DFT results

formula & space group & case & theory & remark & result & experiment \\
\hline
LuZrAu4 & C2/m & - & r2SCAN meta-GGA & doubtful: it includes the strain energy of another functional's geometry & ΔH$_f$ -0.80 eV atom⁻¹ & - \\
wurtzite beryllium oxide & P6$_3$mc & Li$_{Be}$ center, 4.17% Li-doped, under +2.4% (0001) epitaxial strain & revPBE+D3(BJ) & - & calculated widest band gap in the vicinity of the Fermi level 6.924 eV; calculated energy gap between occupied and unoccupied states 0.000 eV & undoped BeO (P63mc): band gap = 10.6 eV \\
HfZrNbN$_3$ (hafnium zirconium niobium nitride) & P2$_1$/m & (100) surface plane, 5.6 Å slab & DFT (PBE) & - & mean density of states in a window of roughly ±0.2 eV centred on E$_F$ 0.558 states/eV per atom & - \\
PtSeTe & P3m1 & S$_{Se}$ center, site fraction 1/9 & PBE+D3(BJ) & - & substitution energy E$_{sub}$ 0.02 eV & - \\
ReSTe & F-43m & (001) surface, 15.3 Å film & r2SCAN meta-GGA & doubtful: it includes the strain energy of another functional's geometry & surface energy 0.59 J/m2 & - \\
Sc$_2$InN$_3$ (scandium indium nitride) & P$\bar{3}$m1 & (10$\bar{1}$0) surface plane, 11.2 Å slab & DFT (PBE) & - & CBM depth below vacuum 3.41 eV & - \\
SrCaGaTaO$_6$ & I$\bar{4}$ & - & LDA (VWN) & doubtful: it includes the strain energy of another functional's geometry & ΔE$_{mix}$ vs. I4/m Sr$_2$GaTaO$_6$ and I4/m Ca$_2$GaTaO$_6$ 4.500 meV/atom & - \\
GeSb2S2Te2 & - & Sn substituting for Sb (site 1 of 2) in a sheet, 12.5% Sn & r2SCAN meta-GGA & doubtful & workfunction 5.05 eV & - \\
SnGe$_3$ (tin germanide) & P$\bar{4}$m2 & neutral Ge$_{Sn}$ center, simulation box of 32 atoms & DFT (PBE) & - & mean density of states in a window of roughly ±0.4 eV centred on E$_F$ 0.076 states/eV per atom & - \\
YCu & Pm-3m & (110) surface, 9.7 Å film & PET-MAD-S 1.6 (machine-learned potential) & - & surface energy 1.03 J/m2 & - \\
BiRuO$_3$ (bismuth ruthenium oxide) & R3c & neutral V$_{O}$ center, simulation box of 30 atoms & DFT (PBEsol) & - & mean outward displacement of first-shell atoms from the defect site -0.180 Å; maximum host-atom displacement 0.460 Å & - \\
t-tellurium & - & I$_{Te}$ center, biaxial ε$_∥$ = +1.2% on (0001), doping level 1/27 & PBE+D3(BJ) & doubtful & substitution energy E$_{sub}$ -0.08 eV & - \\
SnSi$_4$C$_5$ & Imm2 & - & DFT (PBE) & - & a 3.184 Å; b-axis length 16.00 Å; lattice parameter c 4.514 Å & - \\
Pb2MgMoO6 & I4/m & - & DFT (PBEsol) & - & maximum zone-centre phonon frequency ω$_{max}$ of the modelled cell 779.5 cm^-1 & - \\
magnesium oxide(001) surface & Fm$\bar{3}$m & 4.3 Å slab & HSE06 hybrid DFT & - & VBM depth below vacuum 6.37 eV & MgO (Fm-3m): ionisation energy = 9.1 eV (UPS) \\
AgTaS$_3$ (silver tantalum sulfide) & Cmcm & - & r2SCAN meta-GGA & - & ΔH$_f$ -0.82 eV atom⁻¹ & - \\
LiAg intermetallic & P6$_3$/mmc & - & DFT (PBE) & - & calculated E$_g$ 0.00 eV & - \\
ZnIn$_3$Se$_3$S & Pm$\bar{3}$m & - & PET-OMat-S (machine-learned potential) & - & bulk elastic modulus 50 GPa & - \\
antimony & - & film, in (0001) orientation,, approx. thickness 15 Å, Sn instead of the outermost Sb & DFT (PBEsol) & - & mean density of states in a window of roughly ±0.2 eV centred on E$_F$ 0.706 states/eV per atom & - \\
NaScO$_2$ (sodium scandium oxide) & R$\bar{3}$m & Cd$_{Na}$ center, biaxial ε$_∥$ = +4.5% on (0001), doping level 1/7 & HSE06 hybrid DFT & - & calculated widest band gap in the vicinity of the Fermi level 3.347 eV; calculated energy gap between occupied and unoccupied states 0.479 eV; net spin magnetisation per cell 0.988 μB; largest atomic spin magnetic moment 0.309 μB & - \\
t-zirconium dioxide(100) surface & - & 3.6 Å slab & LAK & - & VBM depth below vacuum 6.47 eV & - \\
Mo$_6$RhNi intermetallic & Pm$\bar{3}$ & - & DFT (PBE) & - & mean density of states in a window of roughly ±0.4 eV centred on E$_F$ 1.163 states/eV per atom & - \\
Sc$_2$Ge$_2$S$_5$ & - & 2D sheet & optB86b-vdW & - & CBM depth below vacuum 5.11 eV & - \\
Sb$_4$Se$_3$Te$_3$(010) surface & C2/m & 8.3 Å slab & DFT (PBE) & - & CBM depth below vacuum 3.98 eV & - \\
AlInP$_2$ (aluminum indium phosphide) & P$\bar{4}$m2 & - & PBE+D4 & - & G$_{Hill}$ 38.37 GPa; Young's modulus (Voigt–Reuss–Hill average) 98.74 GPa; ΔE$_{mix}$ vs. F$\bar{4}$3m InP and F$\bar{4}$3m AlP 12.56 meV/atom; ν (Hill average) 0.287; longitudinal sound velocity v$_l$ (polycrystalline) 5.866 km/s; polycrystalline shear wave velocity 3.207 km/s & - \\
pyrite-type OsS2 & Pa-3 & (001) surface, 11.3 Å film & DFT-LDA & doubtful: it includes the strain energy of another functional's geometry & surface energy 1.84 J/m2 & - \\
GaSbP$_6$ & R3m & - & DFT (PBEsol) & - & mean density of states in a window of roughly ±0.2 eV centred on E$_F$ 0.200 states/eV per atom; G$_{Hill}$ 30.79 GPa; Young's modulus (Voigt–Reuss–Hill average) 77.55 GPa; elastic constant C$_{11}$ 134.6 GPa; elastic constant C$_{12}$ 46.89 GPa; elastic constant C$_{13}$ 34.49 GPa & - \\
NiAuSn$_2$ intermetallic & P$\bar{3}$m1 & (11$\bar{2}$0) surface plane, 8.3 Å slab & rSCAN & doubtful: it includes the strain energy of another functional's geometry & surface energy 1.00 J/m2 & - \\
NaLaZn$_3$CdP$_4$ & Pm & - & DFT (PBEsol) & - & m$_h$* (harmonic average over directions) 0.288 mₑ; ΔE$_{mix}$ vs. P2/m NaLaCd$_4$P$_4$ and P2/m NaLaZn$_4$P$_4$ 21.79 meV/atom & - \\
tetragonal LaC2 & I4/mmm & - & PET-OMat-S (machine-learned potential) & - & V/N 17.1 Å^3/atom & volume = 16.95 Å³/atom (diffraction) \\
K2ClBr & R-3m & - & HSE06@PBE & - & calculated smallest valence-to-conduction band gap at the same k-point 5.777 eV & - \\
Janus SnSSe & - & 2D sheet, layer count 2 & DFT-LDA & doubtful & VBM depth below vacuum 6.10 eV & - \\